According to r2SCAN+D3(BJ)-ATM, Mo3Te4 (R-3) (+2% strain along the [0001] axis, no transverse cell relaxation) has an E_strain of 1.640 meV/atom and a tension-positive uniaxial stress of 0.976 GPa. According to DFT (LDA), MgCuO2 (I4mm) (lattice parameters set to MgSnO2 values) has a theoretical band-gap energy of 0.00 eV. According to DFT (LDA), CoNi (C2/m) (remark: doubtful: it includes the strain energy of another functional's geometry) has an E − E(P4/nmm) of 10.77 meV/atom. At the DFT-PBEsol level, In2AlGaSe6 (P1) (+0.75% uniaxial strain along [001]) shows an electron effective mass of 0.13 m_0. At the RS-DDH level, LaSrO2Br (I4mm) shows a theoretical minimum direct band gap of 5.243 eV. According to DFT-PBEsol, Ca5B3O9F (Cm) (strained +2.25% in shear between [100] and [010]) has an onset of the high-absorption region (α ≥ 10/μm) of 6.173 eV, an optical reflectance for 589 nm light of 7.991 %, an index of refraction at 589 nm of 1.788, an optical extinction coefficient at a wavelength of 589 nm of 0.000, an index of refraction at 193 nm of 2.406 and an optical extinction coefficient at a wavelength of 193 nm of 0.277. At the SCAN+rVV10 level, CaGaAsO (P63mc) shows a hole effective mass (harmonic mean over directions) of 0.215 m_0. At the DFT (LDA) level, Ti2CrIr2NiGa2 (P-4m2) shows an average volume per atom of 13.1 Å³/atom. At the DFT-PBEsol level, Ni2AgIn2 (P3m1) shows a bulk modulus K of 117 GPa. At the r2SCAN+D3(BJ) level, Ti2Cl3Br3 (Amm2) (ε_biax = -1.5% in the (010) plane) shows an a of 5.724 Å, a lattice parameter b of 11.17 Å, a unit-cell edge length c of 6.341 Å, a calculated density of 3.619 g/cm3, an average distance from each atom to its closest neighbor of 2.452 Å and a minimum first-shell distance around Br of 2.508 Å. At the DFT (LDA) level, ZnSnSe (R3m) (lattice parameters set to HgSnSe values) shows a theoretical band-gap energy of 0.64 eV. According to DFT (LDA), chalcopyrite copper aluminum selenide (I-42d) has an average volume per atom of 21.2 Å³/atom. When it is measured, the volume is 21.54 Å³/atom (diffraction). At the DFT (r2SCAN) level, CaPtPd2 (P4/mmm) shows a formation energy from the elements of -0.58 eV atom⁻¹. According to MACE-MPA-0 (machine-learned potential), Pb6SSeTe4 (Cm) has a bulk modulus K of 35 GPa. At the rev-vdW-DF2 level, WReTe4 (Cmm2) shows an electronic density of states near the Fermi level (within about 0.2 eV) of 0.373 states/eV per atom. According to DFT (r2SCAN), Na2MnF6 (P-31m) (ferromagnetic (10-10) planes stacked antiferromagnetically) has a theoretical band-gap energy of 3.41 eV.